Simulation summary

Crystal	Space group	System	Functional	Result	experiment
Cs2LuGaO4	Cc	-	r2SCAN	net spin moment 0.00 μ_B/atom	-
Ta3S2	Aem2	-	r2SCAN	intraband plasma frequency for a-axis polarisation 0.72 eV; b-axis plasma frequency 0.24 eV; plasma frequency ωp along c 0.66 eV	-
YScZrB₆	P6mm, hexagonal	spin-orbit: if heavy	r²SCAN with the coupling to phonons	γ (r2SCAN, with SOC correction if any) 6.97 mJ/(mol K²)	-
TlCuCdTe2	Pnma	-	HSE06	calculated direct band gap 1.25 eV; calculated SOC-corrected band gap 1.07 eV	-
Ag6SiO4(SO4)	I41/amd	(213) surface	r²SCAN+rVV10	surface energy γ 0.82 J m-2	-
HfNi3	Pm-3m	-	r2SCAN	formation energy -0.47 eV atom⁻¹	HfNi3 (P63/mmc): formation enthalpy = -200 kJ/mol
LuBO₃ (lutetium borate)	P6̄2c, hexagonal	-	PBE0	calculated direct band gap 6.53 eV; density 6.27 g/cc; signed distance to the hull of all other phases (positive above) 71 meV per atom	LuBO3 (phase not stated): density = 6.9 g/cm³
AlSbTe	Pnma, orthorhombic	-	HSE06	calculated E_gap 1.41 eV	-
NbBO4	I41/amd	temperature: 300	Boltzmann equation in the hybrid HSE06	average κL at 300 K (HSE06, BTE) 40.49 W/mK; smallest principal value of the lattice thermal conductivity tensor at 300 K (HSE06) 36.0 W/mK; max/min LTC anisotropy at 300 K (DFT-HSE06 + BTE) 1.37; mode-averaged relative phonon linewidth ⟨Γ/ω⟩ (HSE06 + BTE, 300 K) 0.62 %; relative coherence contribution to the lattice thermal conductivity at 300 K (BTE, HSE06) 1.27 %	-
ordered Hg₀.₂₅Cd₀.₇₅Se	P4̄m2, tetragonal	-	Boltzmann equation in r²SCAN+rVV10	coherence fraction κC/(κP + κC) at 300 K from r2SCAN BTE calculations 11.98 %; anisotropy factor κ_lat(max)/κ_lat(min) at T = 300 K from the BTE with the r2SCAN meta-GGA 1.58; lattice contribution to the thermal conductivity along the least conducting axis at 300 K, calculated by solving the BTE with the r²SCAN functional 0.62 W/mK; r2SCAN+vdW average phonon linewidth-to-frequency ratio at 300 K 5.0 %; orientation-averaged phonon thermal conductivity at 300 K from r²SCAN Boltzmann transport calculations 0.85 W/mK	-
LaB₂C₂	P4/mbm, tetragonal	-	r2SCAN	density 5.28 g/cc; signed distance to the hull of all other phases (positive above) -80 meV per atom; cohesive energy Ec 6.82 eV atom⁻¹; N(EF) 0.18 per eV per atom	-
Pb₆SiO₈ (101̄0) surface	P6₃mc, hexagonal	-	r2SCAN	surface energy γ 0.21 J m-2	-